Simulation summary

Q: What does DFT-PBEsol give for cadmium thiogallate (Ga2CdS4)?
A: The lattice parameter a is 5.521 Å and the unit cell dimension c is 10.186 Å.
As measured, it has a = 5.577, c = 10.08 Å (thiogallate).

Q: What does vdW-DF-cx give for tetragonal Fe2B?
A: The lattice parameter a is 5.008 Å and the unit cell dimension c is 4.184 Å.
In experiments on it, a = 5.078, c = 4.249 Å (tetragonal).

Q: What does DFT-PBEsol give for Pr3Ga3Ge2O10S3 (space group P-62c)?
A: The lattice parameter a is 10.060 Å and the unit cell dimension c is 7.374 Å.

Task: estimate the HSEsol result for tetragonal Hf3Ge2 (space group P4/mbm, #127).
Answer: lattice parameter a 7.066 Å and unit cell dimension c 3.684 Å
Measurements on it find a = 7.06, c = 3.72 Å (U3Si2 type).

Task: estimate the r2SCAN0 result for InI (space group Cmcm).
Answer: lattice parameter a 4.876 Å, lattice parameter b 12.917 Å and unit cell dimension c 4.850 Å
Measurements on InI (Cmcm) find a = 4.763, b = 12.781, c = 4.909 Å (diffraction, on the paper's own axes).

Task: estimate the vdW-DF-cx result for NaCl-type SnTe.
Answer: lattice parameter a 6.311 Å
Experimentally, it has a = 6.327 Å (NaCl type, 300 K, Sn-saturated).

Task: estimate the DFT-HSE06 result for FeB-type YNi (space group Pnma).
Answer: lattice parameter a 6.914 Å, lattice parameter b 4.315 Å and unit cell dimension c 5.347 Å
Experiment gives YNi (Pnma) a = 7.12 Å (single crystal, single-crystal rotation and Weissenberg X-ray photographs, on the paper's own axes).

Q: What does r2SCAN0 give for defect chalcopyrite In2CdTe4?
A: The lattice parameter a is 6.346 Å and the unit cell dimension c is 12.487 Å.
As measured, In2CdTe4 (I-4) has a = 6.205, c = 12.41 Å (defect chalcopyrite, 298 K).

Q: What does DFT-PBE give for PbCl2-type ThS2?
A: The lattice parameter a is 7.283 Å, the lattice parameter b is 4.302 Å and the unit cell dimension c is 8.656 Å.
In experiments on ThS2 (Pnma), a = 7.263, b = 4.267, c = 8.617 Å (diffraction, on the paper's own axes).

Task: estimate the LAK result for cubic TiEuO3 (space group Pm-3m, #221).
Answer: lattice parameter a 3.930 Å
Experiment gives TiEuO3 (Pm-3m) a = 3.905 Å (cubic perovskite).

Task: estimate the AM05 result for magnesite (MgCO3) (space group R-3c).
Answer: lattice parameter a 4.660 Å and unit cell dimension c 15.073 Å
Experimentally, it has a = 4.634, c = 15.018 Å (diffraction).

Q: What does DFT-PBEsol give for beta-GaS (space group P63/mmc)?
A: The lattice parameter a is 3.570 Å.
Experimentally, it has a = 3.585, c = 15.5 Å (hP8).